Computed values

face-centered cubic Pd; r²SCAN; volume: 14.9 Å³ per atom [expt.: volume = 14.71 Å³/atom (diffraction)]
3C-SiC, -2.4% uniaxial strain along [110]; EDIP (force field); energy relative to the unstrained cell: 7.472 meV/atom; uniaxial stress, positive in tension: -9.683 GPa
dolomite-type CdMgC2O6 [R-3]; PET-MAD-S 1.6 (machine-learned potential); volume: 10.3 Å³ per atom [expt.: volume = 10.30 Å³/atom (diffraction)]
TaVW2 [P4/mmm]; GGA-PBEsol; computed band gap: 0.00 eV
rhombohedral LuBSe₃ [R3̄c, no. 167]; GGA-PBEsol; long-wavelength refractive index (mean over directions): 2.728
rhombohedral RbO₃Cl [R3m, no. 160]; PBE+D3(BJ); energy of formation: -0.81 eV per atom [expt.: formation enthalpy = -392.4 kJ/mol, or -0.8134 eV/atom (298 K)]
BN [Fm-3m]; revPBE+D3(BJ); energy relative to the zinc blende structure: 1737 meV/atom
tetragonal AlIn₂PAs₂ [I4̄m2, no. 119]; GGA-PBEsol; lowest optical phonon at the zone centre (negative if imaginary): 56.45 cm⁻¹